First-principles data

According to DFT-r2SCAN, SrPbSn2O6 (space group Pmm2) (on the lattice of BaPbSn2O6) has a computed band gap E$_{g}$ of 1.36 eV.

At the PBE0@PBE level, SnGe7S8 (space group Cm) (on the lattice of SnGe7Se8) shows a computed band gap E$_{g}$ of 2.72 eV.

According to HSE06@PBE, YGaAlN3 (space group P21) has a computed band gap E$_{g}$ of 3.78 eV.

According to PBEsol0, HfTi$_{2}$O$_{6}$ (space group C222) (external pressure of 4 GPa) has a computed band gap E$_{g}$ of 6.26 eV.

At the PBE+D3 level, ordered Sn$_{0.75}$Ge$_{0.25}$O$_{2}$ (space group P2/m) shows a computed band gap E$_{g}$ of 1.64 eV.

According to HSE06@PBE, LiBiO3 (space group R-3c) (-3% biaxial strain in the (0001) plane, other dimensions held) has a computed band gap E$_{g}$ of 2.05 eV. Experiment gives unstrained LiBiO3 (Pccn) an optical gap of 1.7 eV (diffuse reflectance).

At the DFT (LDA) level, an ultrathin sheet of ordered PtS$_{0.5}$Te$_{0.5}$ (+0.5% uniaxial strain along the shortest lattice vector) shows a computed band gap E$_{g}$ of 0.00 eV.

At the optB88-vdW level, SnHfO4 (space group P-421m) shows a computed band gap E$_{g}$ of 2.77 eV.

At the HSE06@PBE level, In2GaAlO6 (space group R3) (+1.5% uniaxial strain along [11-20]) shows a computed band gap E$_{g}$ of 3.69 eV.

At the r2SCAN+D3(BJ) level, ordered Hf$_{0.25}$Zr$_{0.25}$Ti$_{0.5}$Se$_{2}$ (space group P3m1) (+1% equibiaxial strain in (0001)) (remark: doubtful: the gap is so narrow that the bands may be crossed or inverted) shows a computed band gap E$_{g}$ of 0.10 eV.

According to HSE06@PBE, an ultrathin sheet of ordered GeS$_{0.5}$Se$_{0.5}$ (strained +2% along both in-plane axes) has a computed band gap E$_{g}$ of 2.24 eV.

At the DFT-PBE level, AuIn (space group Cmmm) (external pressure of 6 GPa) shows a computed band gap E$_{g}$ of 0.00 eV. In the lab, AuIn (phase not stated) at ambient pressure shows a band gap of 0 eV (a metal, no gap).

According to DFT (LDA), ordered Ba$_{0.5}$Sr$_{0.5}$ZrO$_{3}$ (space group P4/mmm) has a computed band gap E$_{g}$ of 3.15 eV.

According to DFT-PBEsol, V$_{3}$Te$_{4}$ (space group C2/m) has a computed band gap E$_{g}$ of 0.00 eV.

According to DFT-PBEsol, ZnPbCl$_{6}$ (space group R$\bar{3}$) has a computed band gap E$_{g}$ of 0.76 eV.

According to HSE06@PBE, GaAlO$_{3}$ (space group R32) has a computed band gap E$_{g}$ of 5.85 eV. Experimentally, GaAlO3 (alloy, R-3c) has a band gap of 6.45 eV (film, XPS energy-loss onset).

According to DFT (LDA), Nb4Zn3Al6Si3 (space group Pmm2) has a computed band gap E$_{g}$ of 0.00 eV.

At the DFT-r2SCAN level, Zr$_{6}$CN$_{3}$ (space group R3) (+2.25% [0001] uniaxial strain) shows a computed band gap E$_{g}$ of 0.00 eV.

At the WC level, Sc$_{2}$In (space group P6$_{3}$/mmc) (-1.2% equibiaxial strain in (10$\bar{1}$0)) shows a computed band gap E$_{g}$ of 0.00 eV.

At the DFT-HSE06 level, Lu$_{2}$Si$_{2}$O$_{7}$ (space group Fd$\bar{3}$m) (same cell size and shape as Lu$_{2}$Ti$_{2}$O$_{7}$) shows a computed band gap E$_{g}$ of 5.32 eV. When unstrained Lu2Si2O7 (C2/m) is measured, the optical gap is 7.15 eV (10 K, exciton peak in synchrotron VUV luminescence excitation).

At the mBJ level, TaSbO$_{5}$ (space group Cmcm) shows a computed band gap E$_{g}$ of 2.46 eV.

At the PBE+D4 level, Al$_{3}$P$_{2}$As (space group I$\bar{4}$m2) shows a computed band gap E$_{g}$ of 1.53 eV.

At the PW91 level, ordered Hf$_{0.5}$Ti$_{0.5}$SiO$_{4}$ (space group I$\bar{4}$m2) shows a computed band gap E$_{g}$ of 2.65 eV.

At the GW (G0W0@PBE) level, berndtite (SnS$_{2}$) (space group P$\bar{3}$m1) (-2.4% equibiaxial strain in (0001)) shows a computed band gap E$_{g}$ of 2.17 eV. When unstrained SnS2 (2H, P-3m1) is measured, the band gap is 2.2 eV (indirect).

According to DFT-HSE06, InAlSb2 (space group P3m1) (-1% uniaxial strain along [11-20]) has a computed band gap E$_{g}$ of 0.90 eV.

According to DFT (LDA), Ba2ZrSnO6 (space group Fm-3m) has a computed band gap E$_{g}$ of 4.06 eV. As measured, BaZr0.5Sn0.5O3 (alloy, Pm-3m) has a band gap of 4.2 eV (UV-vis diffuse reflectance at room temperature).

According to HSE06@PBE, Li$_{2}$SnMoO$_{6}$ (space group R3) has a computed band gap E$_{g}$ of 3.80 eV.

At the DFT-r2SCAN level, NbCoNi$_{2}$Al$_{2}$ (space group Amm2) shows a computed band gap E$_{g}$ of 0.00 eV.

According to HSE06@PBE, an ultrathin sheet of ordered Mg$_{0.5}$Cd$_{0.5}$Cl$_{2}$ (ε$_{yy}$ = +2%, other strain components zero, y in-plane and ⊥ shortest lattice vector) has a computed band gap E$_{g}$ of 5.79 eV.

At the PBE+D3(BJ) level, Na$_{5}$NF$_{2}$ (space group P4/mmm) (external pressure of 12 GPa) shows a computed band gap E$_{g}$ of 0.00 eV.

According to r2SCAN+SOC, Ga$_{3}$SbN$_{4}$ (space group P3m1) has a computed band gap E$_{g}$ of 0.00 eV.

According to DFT-HSE06, Mg2Zn2S3Se (space group Pm) has a computed band gap E$_{g}$ of 3.10 eV.